DFT results

| Crystal | Symmetry | System | lab value | Theory | Volume [Å³ per atom] |
|---|---|---|---|---|---|
| Ru2GaP | P21 | - | - | DFT (LDA) | 13.2 |
| CuGa2AsS2 | I-4m2 | - | - | DFT-HSE06 | 20.3 |
| Tc7Ni | Pmmn | spin-unpolarized | - | DFT-r2SCAN | 13.7 |
| MgCoO2 | P3m1 | - | - | DFT-r2SCAN | 11.1 |
| MgInAlS4 | Imma | - | - | r2SCAN+rVV10 | 20.2 |
| TlSbSe2 | P21/m | - | TlSbSe2 (Cmmm): volume = 28.21 Å³/atom (diffraction) | r2SCAN+rVV10 | 28.1 |
| MgAu2O4 | I41/a | - | - | B3LYP | 12.5 |
| copper(I) vanadate (Cu3VO4) | C2 | spin-unpolarized | - | r2SCAN+U | 11.7 |
| LuMgAuS3 | R3m | - | - | HSEsol | 24.0 |
| K2Mn2VO4(AsO4) | R3 | - | - | r2SCAN+U | 15.9 |
| InGa3N4 | P63mc | - | - | DFT-r2SCAN | 12.3 |
| PbNd3Sn3TaO14 | P3121 | - | - | DFT-r2SCAN | 13.7 |
| KMo2O4 | P-1 | - | - | DFT-HSE06 | 13.6 |
| LuCuAsO | P4/nmm | - | - | DFT-r2SCAN | 15.7 |
| CuIn8O8 | Fm-3m | - | - | DFT-r2SCAN | 15.9 |
| TlCoTe2 | P-3m1 | - | - | DFT-r2SCAN | 25.7 |